HSE06 gives Aurivillius-phase Bi$_{2}$W$_{2}$O$_{9}$ (space group Pbcn) a calculated direct band gap of 3.80 eV, a calculated SOC-corrected band gap of 3.68 eV, a theoretical density of 8.62 g/cm³ and a signed distance to the hull of all other phases (positive above) of -1 meV/atom. When Bi2W2O9 (aurivillius-like) is measured, the band gap is 3.0 eV.
r2SCAN predicts that HeAl$_{16}$ (space group Im$\bar{3}$m) has an enthalpy of formation of 0.2 eV per atom.
r2SCAN+rVV10 gives the (110) surface of Be4Te3Se (space group I-42m) an E$_{surf}$ of 0.6 J/m².
HSE06 gives InGaN2 (space group I-42d) a calculated band gap of 1.5 eV. Experimentally, In0.5Ga0.5N (alloy, wurtzite, P63mc) has a band gap of 1.75 eV (film, 295 K, optical absorption).
r2SCAN predicts that the (110) face of high-pressure clinoenstatite (magnesium metasilicate) (space group C2/c) has an E$_{surf}$ of 1.1 J/m².
RPBE predicts that the (0001) Co$_{2}$NiPt$_{3}$ surface (space group P$\bar{3}$m1) (slab: large) has an O adsorption energy (RPBE) of 1.87 eV.
r2SCAN predicts that Ti3W (space group Fm-3m) has an enthalpy of formation of 0.1 eV per atom.
r2SCAN+rVV10 gives Si$_{2}$O$_{3}$Se (space group Cm) a net magnetization of 0.0 Bohr magnetons per atom.
r2SCAN+rVV10 gives the (001) CuHfF$_{7}$ surface (space group P2$_{1}$) an IE (semilocal DFT) of 11.29 eV and an electron affinity (semilocal DFT) of 9.52 eV.
the study of doping limits (r2SCAN+rVV10, against HSE06's band edges) predicts that Ca$_{4}$PrTb$_{3}$Al$_{4}$Te$_{16}$ (space group P$\bar{1}$) has a Fermi-level limit for hole doping, measured upward from the top of the valence band of 0.87 eV, an E$_{C}$ − E$_{F}$ at the n-type doping limit of 0.65 eV and a lesser of the p-type doping limit above E$_{V}$ and the n-type doping limit below E$_{C}$ of 0.65 eV.
PBEsol gives the (10$\bar{1}$4) BaYS$_{2}$ surface (space group R$\bar{3}$m) a work function φ of 2.1 eV.
r2SCAN+rVV10 predicts that Tl$_{4}$TiO$_{4}$ (space group I$\bar{4}$) has a net magnetization of 0.0 Bohr magnetons per atom.
r2SCAN predicts that NaBa$_{2}$Sr$_{2}$SiS$_{4}$ (space group P$\bar{4}$) has an average volume per atom of 29 Å³/atom.
learned potential, on a structure that it relaxed and DFT didn't predicts that the (001) surface of Fe5Co2Al (space group Pmma) (slab: large) has a H adsorption energy from a machine-learned potential (geometry optimized with that potential, not DFT) of -0.08 eV, a N adsorption energy from a machine-learned potential (geometry optimized with that potential, not DFT) of -0.99 eV and an adsorption energy of H relative to that of N from a machine-learned potential, on a structure relaxed with that potential rather than DFT of 0.91 eV.
r2SCAN gives the (02$\bar{2}$1) MnFe$_{6}$Co surface (space group R$\bar{3}$m) a work function φ of 4.0 eV.
r2SCAN gives NaBa$_{2}$AlO$_{4}$ (space group P2$_{1}$3) an average volume per atom of 17 Å³/atom.
r2SCAN predicts that ScZr2N4 (space group I-42d) has an enthalpy of formation of -1.6 eV per atom.
r2SCAN predicts that interstitial H in W26C27 (space group Amm2) has an E$_{b}$ of one added H atom of 0.48 eV, a relaxation volume of one H interstitial of 0.7 Å³ and a change in total magnetization of the cell upon insertion of one H atom of 0.00 Bohr magnetons.
r2SCAN gives TiNb$_{2}$Co$_{2}$NiSi$_{3}$ (space group Pnma) an average volume per atom of 13 Å³/atom.
PBEsol gives Sc4Ru3Sn (space group P4/mmm) an average volume per atom of 17 Å³/atom.
r2SCAN+rVV10 gives GeOsS (space group P21/c) (elements: metals) a lowest antisite pair formation energy of 5.52 eV.
r2SCAN gives LiY$_{2}$I$_{3}$ (space group I4/mmm) an average volume per atom of 33 Å³/atom.
r2SCAN predicts that HfPt$_{5}$Al (space group P4/mmm) has a calculated band gap of 0.0 eV.
an optimally tuned hybrid with spin-orbit coupling gives YHO (yttrium hydride oxide) (space group Pnma) a calculated band gap of 5.0 eV. Experiment gives YHO (fcc) an optical gap of 3.6 eV (film, direct allowed transitions, approximate value).